Formula  Space group  Case  experimental value  Method  Result
tetragonal La3Sb2Zr  P-4m2  -  -  r2SCAN  density 6.69 g/cc; E_hull (compound itself excluded from the hull) 152 meV per atom; cohesive energy per atom 4.66 eV/atom; total DOS at the Fermi energy 0.77 per eV per atom
HgIn2SiTe4  I-42m  -  -  HSE06  computed electronic band gap 0.09 eV
CaPd2Ge2  P4/nmm  -  -  r2SCAN  cell volume per atom 18.8 Å³ per atom
orthorhombic CO4Sn  Amm2  -  -  r2SCAN+rVV10  computed min. direct gap 1.50 eV
rhombohedral FIN2Sr4  R-3m  -  -  r2SCAN, of the electrons alone, at long wavelengths  optical refractive index 2.173; birefringence 0.080
hexagonal Ni5Pr  P6/mmm  -  volume = 14.17 Å³/atom (diffraction)  r2SCAN, at 300 K with vibrations  equilibrium volume at 300 K (r2SCAN + phonons) 14.02 Å³ per atom
orthorhombic K2NNbO2  Cmc2_1  -  -  r2SCAN+rVV10  magnetization M 0.00 Bohr magnetons per atom
FrLaO2  I-42d  -  -  HSE06, of the electrons alone, at long wavelengths  birefringence 0.028; optical refractive index 1.780
trigonal Ac2O2Te  P-3m1  -  -  DD-r2SCANH with spin-orbit coupling  computed electronic band gap 2.16 eV
triclinic Cl5GaNbO  P-1  -  -  HSE06  computed min. direct gap 2.72 eV
cubic Lu3NTl  Pm-3m  -  -  r2SCAN  magnetization M 0.00 Bohr magnetons per atom
tetragonal N6Sr  I4/mcm  -  -  r2SCAN  high-frequency dielectric constant 2.69; lowest optical phonon frequency ω_opt(Γ) 39 cm⁻¹; maximum zone-center phonon frequency with LO-TO splitting 2281 cm⁻¹
tetragonal LuN4Nd3  P4/mmm  temperature: 600, doping: 20  -  scattering in proportion to the density of states in r2SCAN with spin-orbit coupling  n-type Seebeck coefficient S (n = 10²⁰ cm⁻³, T = 600 K, scattering rate ∝ DOS) -60 μV K⁻¹; thermopower at p = 10²⁰ cm⁻³ and T = 600 K with a scattering rate proportional to the density of states -14 μV K⁻¹
tetragonal InNSr  P4/nmm  -  -  PBEsol  density 5.91 g/cc; total DOS at the Fermi energy 0.18 per eV per atom
orthorhombic I3PbTl  Cmcm  -  volume = 40.81 Å³/atom (diffraction)  r2SCAN+rVV10  cell volume per atom 40.6 Å³ per atom
Th3TlN  Pm-3m  -  -  r2SCAN  magnetization M 0.00 Bohr magnetons per atom